mullite-type Bi2Ga4O9: theory against experiment

Volume
- calculated, HSE06 hybrid DFT: 13.11 Å³/atom
- calculated, vdW-DF-cx: 13.08 Å³/atom
- calculated, DFT-LDA: 12.55 Å³/atom
- calculated, HSEsol: 12.71 Å³/atom
- calculated, r²SCAN+D4: 12.87 Å³/atom
- calculated, revTPSS: 13.21 Å³/atom
- calculated, r²SCAN+D3: 12.87 Å³/atom
- calculated, optB88-vdW: 13.38 Å³/atom
- calculated, DFT (PBE): 13.64 Å³/atom
- calculated, PBE0: 13.09 Å³/atom
- calculated, vdW-DF3-opt2: 13.22 Å³/atom
- calculated, DFT (PBEsol): 13.02 Å³/atom
- calculated, r2SCAN meta-GGA: 13.03 Å³/atom
- calculated, revPBE: 14.02 Å³/atom
- measured: 11.52 Å³/atom (293 K, diffraction)

Bulk modulus
- calculated, DFT (PBE): 85.5 GPa
- calculated, DFT (PBEsol): 93.7 GPa
- calculated, PET-MAD, Reuss's bound at 300 K, on a structure that the potential relaxed and DFT didn't: 91.6 GPa
- calculated, r²SCAN+D4: 107 GPa
- calculated, vdW-DF-cx: 94.3 GPa
- calculated, PBE0: 101 GPa
- calculated, revPBE: 79.8 GPa
- calculated, HSE06 hybrid DFT: 100 GPa
- calculated, SCAN: 103 GPa
- calculated, MS2: 96.3 GPa
- calculated, r2SCAN meta-GGA: 104 GPa
- calculated, optB88-vdW: 92.6 GPa
- calculated, BLYP: 80.6 GPa
- calculated, DFT-LDA: 104 GPa
- measured: 102 GPa (synchrotron powder XRD in diamond anvil cell)

Band gap
- calculated, r2SCAN meta-GGA: 3.43 eV
- calculated, optB88-vdW: 2.85 eV
- calculated, PBE+D3: 2.90 eV
- calculated, vdW-DF-cx: 2.85 eV
- calculated, DFT (PBEsol): 2.86 eV
- calculated, HSE06 hybrid DFT: 4.24 eV
- calculated, DFT-LDA: 2.82 eV
- calculated, GW (G₀W₀@r²SCAN): 4.82 eV
- calculated, r²SCAN+D3: 3.40 eV
- calculated, mBJ: 4.25 eV
- calculated, r²SCAN0: 5.33 eV
- calculated, PBE0: 5.03 eV
- calculated, r²SCAN+rVV10: 3.34 eV
- calculated, DFT (PBE): 2.93 eV
- measured: 2.75 eV (powder)

Highest zone-center phonon (calculated without LO-TO splitting)
- calculated, r2SCAN meta-GGA: 859 cm⁻¹
- calculated, HSE06 hybrid DFT: 877 cm⁻¹
- calculated, r²SCANh: 878 cm⁻¹
- measured: 851 cm⁻¹ (powder, FTIR absorption peak)